Calculated properties

Task: estimate the HSEsol result for cristobalite-type AlPO₄ in I-4, tetragonal.
Answer: calculated energy gap 7.45 eV
Experiment gives AlPO4 (phase not stated) an optical gap of 8.1 eV.

Task: estimate the GGA-PBE result for ordered NiGe₀.₅Si₀.₅ in Pmn2₁, orthorhombic (+2.4% axial strain along [001] at fixed cross-section).
Answer: calculated energy gap 0.00 eV

Task: estimate the DFT-LDA result for MoNbS₂Se₂ in P3m1, trigonal (cell parameters taken from MoReS₂Se₂).
Answer: calculated energy gap 0.00 eV

Task: estimate the r²SCAN result for BaB2SnO6 in R-3.
Answer: calculated energy gap 4.58 eV

Q: What does GGA-PBEsol give for Pt₅Pd₃Si₈ (platinum palladium silicide) in Pm, monoclinic?
A: The calculated energy gap is 0.00 eV.

Q: What does PBE0@PBE give for ordered In₀.₅Al₀.₅P in P3m1, trigonal (biaxial ε_∥ = -2%, (11-20) plane)?
A: The calculated energy gap is 2.53 eV.
When In0.5Al0.5P (zincblende random alloy, F-43m) is measured, the smallest direct gap is 2.6 eV (film, low-temperature optical absorption).

Q: What does DFT-LDA give for FeSbAs in Pmn2₁, orthorhombic?
A: The calculated energy gap is 0.00 eV.

Task: estimate the r²SCAN result for ordered PbZr₀.₅Ti₀.₅O₃ in Amm2, orthorhombic (+2% axial strain along [100] at fixed cross-section).
Answer: calculated energy gap 2.58 eV